DFT results

Q: What does DFT (r2SCAN) give for SnSi₁₁ (space group C222, no. 21) ((001)-plane biaxial strain: +0.8%)?
A: The average DOS within approximately ±0.4 eV of the Fermi level is 0.342 states/eV per atom and the ⟨σ_∥⟩ (tension positive) is 1.601 GPa.

Task: estimate the DFT-PBE result for CdSSe₄ (space group Pmn2₁, no. 31).
Answer: computed bandgap 0.76 eV

Q: What does DFT-PBE give for Cu2NiSe3 (space group P-6m2) (at 4.5 GPa) (remark: doubtful)?
A: The magnetic moment is 0.09 μB/atom.

Task: estimate the PET-MAD-S 1.6 (machine-learned potential) result for Ta₄CN₂ (space group I4/mmm, no. 139).
Answer: incompressibility 245 GPa

Q: What does MACE-MPA-0 (machine-learned potential) give for La₄P₂S₃ (space group P6̄m2, no. 187)?
A: The cell volume per atom is 28.9 A^3/atom.

Q: What does GLLB-SC give for ordered Sn₀.₅Ge₀.₅Se₀.₅Te₀.₅ (space group Pmn2₁, no. 31) (uniaxial [100] strain of +1.5%, laterally clamped) (remark: doubtful)?
A: The CBM effective mass is 0.25 m₀.

Q: What does DFT-PBEsol give for a sheet of VSn2S6 (remark: doubtful)?
A: The magnetic moment is 0.11 μB/atom.

Task: estimate the PBE0@PBE result for NaH₄BO₄ (space group P2₁/c, no. 14) (at 2 GPa).
Answer: computed minimum vertical band gap 8.002 eV

Q: What does PBE+D3(BJ) give for WReS₂Se₂ (space group P3m1, no. 156)?
A: The average DOS within approximately ±0.2 eV of the Fermi level is 0.493 states/eV per atom.

Q: What does hybrid DFT (HSE06) give for Cd4S3Se (space group Amm2) (-1.5% uniaxial strain along [010])?
A: The computed minimum vertical band gap is 1.815 eV.

Q: What does DFT-PBE give for CoNi2TeO6 (space group R3) (-1.5% biaxial strain in the (0001) plane)?
A: The cell volume per atom is 10.6 A^3/atom.

Q: What does DFT-PBE give for Ag3Sn (space group Pm-3m)?
A: The minimum optical phonon frequency ω_min at the Γ point (imaginary modes negative) is 79.16 cm⁻¹.

Q: What does SevenNet-l3i5 (machine-learned potential) give for Y₃TaO₇ (space group Cmmm, no. 65)?
A: The minimum optical phonon frequency ω_min at the Γ point (imaginary modes negative) is -151.0 cm⁻¹.

Q: What does PET-MAD-S 1.6 (machine-learned potential) give for MgScS2I (space group I-4m2) (remark: without LO-TO splitting)?
A: The top zone-centre optical mode is 360 cm⁻¹.

Q: What does revPBE give for PdAgCu₂ (space group P4/mmm, no. 123) (at the lattice parameters of AuAgCu₂)?
A: The average DOS within approximately ±0.2 eV of the Fermi level is 0.303 states/eV per atom.

Q: What does TASK give for MnS (space group Cmc2₁, no. 36)?
A: The computed bandgap is 3.03 eV.

Q: What does DFT (LDA) give for ordered Sc₀.₇₅In₀.₂₅N (space group Cmmm, no. 65)?
A: The cell volume per atom is 11.2 A^3/atom.

Task: estimate the rVV10 result for Ge2SbAlTe5 (space group P3m1) (at 1.5 GPa).
Answer: dilatation ΔV/V -3.365 %

Task: estimate the AM05 result for rock-salt ScN (space group Fm3̄m, no. 225).
Answer: Hill shear modulus 166.0 GPa, Hill-averaged Young's modulus 393.5 GPa, c11 420.2 GPa, c12 102.8 GPa, c44 170.9 GPa and Poisson's ratio (Hill) 0.186

Task: estimate the optB88-vdW result for LuTaO₄ (space group P4̄m2, no. 115) (at 1.5 GPa).
Answer: cell volume per atom 11.1 A^3/atom
In experiments on LuTaO4 (P2/c) at ambient pressure, the volume is 11.92 Å³/atom (diffraction).

Q: What does DFT-PBEsol give for CoAg₂Al (space group R3̄m, no. 166)?
A: The average DOS within approximately ±0.2 eV of the Fermi level is 0.720 states/eV per atom, the Fermi-surface average of v_F is 3.572 10⁵ m/s, the DOS spin polarization near E_F is -56.89 % and the maximum atom-resolved spin moment is 1.779 Bohr magnetons.

Task: estimate the DFT-PBE result for LaErPAs (space group R3m) (+1% uniaxial strain along [0001]).
Answer: mean ε_trans -0.302 %

Q: What does DFT-PBEsol give for Li₂TaAsO₆ (space group R3, no. 146) (remark: doubtful: it includes the strain energy of another functional's geometry)?
A: The formation enthalpy is -2.19 eV per atom.

Task: estimate the PBE+D3(BJ) result for ordered GaTe₀.₂₅Se₀.₅S₀.₂₅ (space group P3m1, no. 156).
Answer: minimum optical phonon frequency ω_min at the Γ point (imaginary modes negative) 19.84 cm⁻¹

Q: What does r2SCAN+D3(BJ) give for ordered Mg₀.₅Zn₀.₅O (space group P4̄m2, no. 115) (at 5 GPa)?
A: The cell volume per atom is 11.3 A^3/atom.

Q: What does DFT-PBE give for MgSnN₂ (space group R3̄m, no. 166)?
A: The mass per unit volume is 4.478 g/cm3, the mean nearest-neighbor separation is 2.013 Å, the lattice constant a is 3.527 Å, the unit-cell parameter c is 17.66 Å and the mean bond length between the Sn site and its 2 nearest neighbours is 1.926 Å.

Task: estimate the PET-OMAD-S (machine-learned potential) result for Sc3In3GaN7 (space group R3m) (+0.75% biaxial strain in the (0001) plane).
Answer: cell volume per atom 11.6 A^3/atom

Q: What does MACE-MPA-0 (machine-learned potential) give for CsOs₂O₆ (space group Fd3̄m, no. 227) (at 12 GPa)?
A: The cell volume per atom is 13.9 A^3/atom.

Task: estimate the DFT (r2SCAN) result for ordered CsSn₀.₅Ge₀.₅Cl₃ (space group Pm, no. 6).
Answer: computed bandgap 3.84 eV

Task: estimate the DFT-PBE result for BaAlGe (space group P-6m2) (+1.5% biaxial strain in the (0001) plane).
Answer: average DOS within approximately ±0.2 eV of the Fermi level 0.557 states/eV per atom, Fermi-surface average of v_F 4.621 10⁵ m/s, strain-induced change in total energy 4.228 meV atom⁻¹ and ⟨σ_∥⟩ (tension positive) 1.538 GPa

Q: What does HSE06@PBE give for ordered SrHf₀.₅Zr₀.₅O₃ (space group P4/mmm, no. 123)?
A: The computed bandgap is 5.36 eV.

Q: What does DFT (r2SCAN) give for Ti₆AgAu (space group I4/mmm, no. 139) (remark: doubtful)?
A: The magnetic moment is 0.58 μB/atom.